berthierite (FeSb2S4) (Pnma): theory against experiment

Bulk modulus: experiment: 37.2 GPa (single crystal, 295 K, single-crystal X-ray diffraction to 8 GPa) | calculated: r2SCAN 32.7 GPa
Volume: experiment: 21.65 Å³/atom (diffraction); 21.77 Å³/atom (diffraction) | calculated: r²SCAN+rVV10 21.61 Å³/atom; r2SCAN 22.35 Å³/atom; vdW-DF-cx 19.16 Å³/atom; PET-OMat-S (machine-learned potential) 20.41 Å³/atom; HSE06 23.03 Å³/atom; rev-vdW-DF2 19.74 Å³/atom; B3LYP 26 Å³/atom; AM05 19.02 Å³/atom; PBEsol 18.89 Å³/atom; PBE0 22.98 Å³/atom; PBE 20.3 Å³/atom; PET-OMAD-S (machine-learned potential) 19 Å³/atom; LDA 18.44 Å³/atom; vdW-DF3-opt2 19.6 Å³/atom
Density: experiment: 4.645 g/cm³ (berthierite, calculated from X-ray cell); 4.64 g/cm³ (berthierite); 4.6 g/cm³ (berthierite) | calculated: r2SCAN 4.54 g/cm³